| formula | symmetry | system | method | remark | result | observed |
|---|---|---|---|---|---|---|
| Ga2SiTe | I-42d | - | AMSET without the carriers' screening of phonons (r2SCAN's bands fitted to HSE06's, with spin-orbit coupling) | - | μ_h (AMSET, 600 K) 112 cm² V⁻¹ s⁻¹; peak thermoelectric power factor (PF) for holes calculated with AMSET at 600 K 31.2 μW/(cm K²); Seebeck coefficient calculated with AMSET at 600 K and a hole concentration of 10¹⁹ cm⁻³ 340 μV K⁻¹; peak p-type ZT at 600 K with an assumed lattice thermal conductivity 0.94; μ_h (AMSET, 600 K, second-best axis) 117 cm² V⁻¹ s⁻¹; hole POP scattering rate at 600 K (undoped crystal) 33.5 per ps | - |
| KSrN4(110) | I41/amd | - | r2SCAN+rVV10 | - | surface energy σ 0.53 J m-2 | - |
| YPd2In | P63/mmc | - | r2SCAN | - | D_calc 8.56 g/cc; energy above the convex hull of competing phases -22 meV per atom; energy of cohesion 4.56 eV per atom; DOS at E_F 0.58 per eV per atom | - |
| CsPbLaF6 | I4mm | - | PBE0 | - | formation enthalpy -3.36 eV per atom | - |
| SrZn2O3 | Cmc21 | - | PBE0 | - | calculated minimum direct band gap 4.01 eV; D_calc 5.17 g/cc; energy above the convex hull of competing phases 9 meV per atom | - |
| MgNi4O8 | R-3m | - | r2SCAN+U | - | modulus of rigidity (G) 74 GPa; elastic modulus (E) 183 GPa | - |
| SrHfTeO6 | P312 | - | r2SCAN | without LO-TO splitting | highest optical phonon frequency at Γ 690 cm^-1 | - |
| LuScO3 | P63cm | - | HSE06 | - | calculated minimum direct band gap 4.72 eV; calculated band gap with SOC 4.70 eV | - |
| Ag2CuCoO4(100) | P2/m | - | r2SCAN | may be polar | surface energy σ 0.94 J m-2 | - |
| SrGe2O5 | Pbam | (201) surface | r2SCAN | - | surface energy σ 0.86 J m-2 | - |
| In2SnSe | I-42d | - | Boltzmann equation in r2SCAN+rVV10 | - | coherence fraction κ_C/(κ_P + κ_C) at 300 K from r2SCAN BTE calculations 3.00 %; mean ratio of phonon line width to phonon frequency at 300 K (DFT-BTE, r2SCAN) 2.10 % | - |
| Ga4SnSb2Te | I-42m | - | r2SCAN | - | cell volume per atom 29.4 Å3/atom | - |
| AsTe | Fm-3m | - | PBEsol | - | electron-phonon-coupling-weighted log-average phonon energy 11.5 meV; London penetration depth λ_L in the clean limit 24 nm; superconducting coherence length in the clean limit 171 nm; superconducting gap variation over the Fermi surface 35 %; λ × mean-squared phonon energy 136 meV² | - |
| Y3CSb | P4/mbm | - | rev-vdW-DF2 | - | magnetic moment per atom 0.00 μ_B/atom | - |
| ZrTi3 | P6/mmm | - | r2SCAN | - | maximum local moment m_max 0.84 Bohr magnetons; magnetization 0.00 T; absolute value of the spin polarization at E_F 0.00 %; energy change from FM to the most stable non-FM ordering -16 meV per magnetic atom | - |
| MgHgZn2Se4 | I-42m | - | r2SCAN | - | bulk modulus K 57 GPa | - |
| C49 HfSi2(001) | Cmcm | - | r2SCAN | - | surface energy σ 1.51 J m-2 | - |
| KYGeS4 | P21 | - | Boltzmann equation in r2SCAN | - | coherence fraction κ_C/(κ_P + κ_C) at 300 K from r2SCAN BTE calculations 16.57 %; ratio of κ_L in the most conductive direction to that in the least conductive at 300 K (Boltzmann transport, r²SCAN) 3.15; lowest directional κ_L at 300 K (r2SCAN) 0.423 W/mK; mean ratio of phonon line width to phonon frequency at 300 K (DFT-BTE, r2SCAN) 3.30 %; lattice thermal conductivity (κ_xx + κ_yy + κ_zz)/3 at 300 K (r2SCAN, BTE) 0.97 W/mK | - |
| spinel CaFe2O4 | - | - | r2SCAN+U | - | bulk modulus K 157 GPa | CaFe2O4 (Pnma): bulk modulus 159 GPa (single crystal, single-crystal X-ray diffraction under pressure) |
| Fe13Ge2 | C2/m | - | r2SCAN | - | magnetic moment per atom 2.22 μ_B/atom | - |
| wurtz-stannite Cu2ZnSiS4 | - | - | r2SCAN+rVV10 | - | cell volume per atom 17.7 Å3/atom | volume 18.26 Å³/atom (296 K, diffraction) |
| Nd2InGa2 | P4/mbm | - | r2SCAN+rVV10 | - | bulk modulus K 70 GPa | - |
| CdAlSbTe | Pmm2 | - | HSE06 | - | calculated E_g 0.96 eV | - |
| D019 Fe3Sn | P63/mmc | - | r2SCAN+rVV10 | - | magnetic moment per atom 1.98 μ_B/atom | saturation moment per atom 1.7 μB (single crystal, 2 K, SQUID magnetometry) |
| ZnAlAsS | Pmn21 | - | r2SCAN | - | bulk modulus K 74 GPa | - |
| Sc2CdC | P63/mmc | - | r2SCAN | - | D_calc 4.82 g/cc; energy above the convex hull of competing phases 10 meV per atom; energy of cohesion 4.71 eV per atom; DOS at E_F 0.54 per eV per atom | - |
| MgBe2Se3 | Cmc21 | - | HSE06 | - | calculated E_g 4.38 eV | - |
| Th5Rh2 | C2/c | - | r2SCAN, from the optical spectrum | - | plasma frequency ω_p of the free electrons 2.74 eV | - |
| Ga2Al2Sb2O9 | Pbam | - | r2SCAN+U | - | modulus of rigidity (G) 70 GPa; elastic modulus (E) 175 GPa | - |
| Pd8GaSn2(102) | P4/mmm | - | r2SCAN | - | surface energy σ 1.41 J m-2 | - |
| spinel CuIn5S8(310) | - | - | r2SCAN+rVV10 | - | surface energy σ 0.62 J m-2 | - |
| SrP2O6 | P21/c | - | r2SCAN0 | - | calculated E_g 8.72 eV | SrP2O6 (amorphous): optical gap 6.8 eV (metaphosphate glass, thin sample, edge at 180 nm, VUV transmission edge) |